How well do first-principles methods describe LuGa3 (Pm-3m)?

Band gap
- calculated, GGA-PBE: 0.00 eV
- calculated, HSE: 0.00 eV
- calculated, HISS: 0.00 eV
- calculated, r²SCAN: 0.00 eV
- calculated, PW91: 0.00 eV
- calculated, r²SCAN-L: 0.00 eV
- calculated, r²SCAN+SOC: 0.00 eV
- calculated, rSCAN: 0.00 eV
- calculated, DFT-LDA: 0.00 eV
- calculated, rev-vdW-DF2: 0.00 eV
- calculated, GGA-PBEsol: 0.00 eV
- calculated, MS2: 0.00 eV
- calculated, PBEsol+SOC: 0.00 eV
- calculated, WC: 0.00 eV
- lab: 0 eV (a metal, no gap)

Electron-phonon coupling
- calculated, r²SCAN: 0.62
- calculated, linear response in PBEsol: 0.54
- calculated, linear response in r²SCAN: 0.61
- lab: 0.55 (cubic AuCu3-type, single crystal, by McMillan's formula, specific heat with McMillan inversion)

Superconducting temperature
- calculated, anisotropic Eliashberg theory in r²SCAN: 2.3 K
- calculated, anisotropic Eliashberg theory in PBEsol: 1.5 K
- calculated, r²SCAN, by Allen and Dynes formula: 2.8 K
- calculated, r²SCAN, by McMillan's formula: 2.8 K
- calculated, r²SCAN: 2.5 K
- calculated, isotropic Eliashberg theory in PBEsol: 1.5 K
- calculated, isotropic Eliashberg theory in r²SCAN: 2.2 K
- lab: 2.3 K
- lab: 2.2 K (give or take 0.25, by magnetisation, heat capacity and resistivity, on a single crystal)

Debye temperature
- calculated, GGA-PBE: 261.6 K
- calculated, rev-vdW-DF2: 264.1 K
- calculated, PET-OMAD-S (machine-learned potential): 246.5 K
- calculated, BLYP: 199.8 K
- calculated, MACE-MPA-0 (machine-learned potential): 282.7 K
- calculated, GGA-PBEsol: 284.8 K
- calculated, r²SCAN: 283.1 K
- lab: 232 K (cubic AuCu3-type, single crystal, calorimetric, specific heat)
- lab: 187 K (AuCu3 type, single crystal, Bloch-Grüneisen fit to resistivity)

Lattice constant a
- calculated, r²SCAN: 4.17 Å
- calculated, GGA-PBE: 4.219 Å
- calculated, GGA-PBEsol: 4.144 Å
- lab: 4.169 Å (diffraction)
- lab: 4.19 Å (Cu3Au type)

Volume
- calculated, SCAN: 17.75 Å³/atom
- calculated, PET-OMat-S (machine-learned potential): 18.9 Å³/atom
- calculated, DFT-LDA: 17.06 Å³/atom
- calculated, MACE-MPA-0 (machine-learned potential): 18.64 Å³/atom
- calculated, rev-vdW-DF2: 18.27 Å³/atom
- calculated, optB88-vdW: 18.68 Å³/atom
- calculated, r²SCAN: 18.04 Å³/atom
- calculated, BLYP: 20.24 Å³/atom
- calculated, rSCAN: 18 Å³/atom
- calculated, LAK: 18.78 Å³/atom
- calculated, PET-OMAD-S (machine-learned potential): 17.83 Å³/atom
- calculated, HSE: 18.53 Å³/atom
- calculated, GGA-PBEsol: 17.75 Å³/atom
- calculated, GGA-PBE: 18.77 Å³/atom
- lab: 18.11 Å³/atom (diffraction)